First-principles data

| Formula | Symmetry | System | observed | Method | Remark | Result |
|---|---|---|---|---|---|---|
| MoAg2 | Immm, No. 71 | - | - | r2SCAN+D3(BJ) | - | D(E) averaged from about 0.2 eV below to about 0.2 eV above EF 0.646 states/eV per atom; average Fermi velocity 4.628 10⁵ m/s; spin polarisation near the Fermi level 45.48 % |
| LiTiPb2O6 | R3 | +1.5% uniaxial strain along [1-100] | - | HSE | - | D(E) averaged from about 0.2 eV below to about 0.2 eV above EF 0.184 states/eV per atom |
| CoNi3Al4 | Pmmm, No. 47 | (100) biaxial strain, ε = +2% | - | r²SCAN | - | cell volume per atom 11.9 Å3/atom |
| V3S | I-42m | - | volume 12.86 Å³/atom (diffraction) | PET-OMAD-S (machine-learned potential) | - | cell volume per atom 12.2 Å3/atom |
| Fe5Ir | Amm2, No. 38 | - | - | r²SCAN | doubtful: it includes the strain energy of another functional's geometry | heat of formation 0.36 eV per atom |
| K2UO4 | Cmmm | - | - | r²SCAN | without LO-TO splitting | highest-frequency Γ mode without LO–TO splitting 692 cm^-1 |
| Ti2IrAl3 | Cmmm, No. 65 | - | - | GGA-PBEsol | - | heat of formation -0.60 eV per atom |
| Lu2Br5 | P21/m, No. 11 | uniaxial strain ∥ [010]: -3% | - | r2SCAN+D3(BJ) | - | lattice constant a 8.017 angstrom; unit-cell parameter b 3.692 angstrom; c-axis length 13.18 angstrom; calculated density 6.383 g cm⁻³; mean nearest-neighbor separation 2.784 angstrom; shortest center-to-vertex distance in the Lu coordination polyhedron 2.741 angstrom |
| Cs2H2Te | C2/c, No. 15 | (010) biaxial strain, ε = +1% | - | MS-PBEl | - | electron band mass 0.67 mₑ |
| Y2AuMg | Fm-3m, No. 225 | (111) biaxial strain, ε = -1% | - | HSE | - | calculated VBM–CBM gap 0.00 eV |
| Au3AgIn4 | R3, No. 146 | - | - | SevenNet-l3i5 (machine-learned potential) | without LO-TO splitting | highest-frequency Γ mode without LO–TO splitting 128 cm^-1 |
| silver hydrogen difluoride (AgHF2) | P63/mmc, No. 194 | - | - | SevenNet-0 (machine-learned potential) | - | cell volume per atom 14.5 Å3/atom |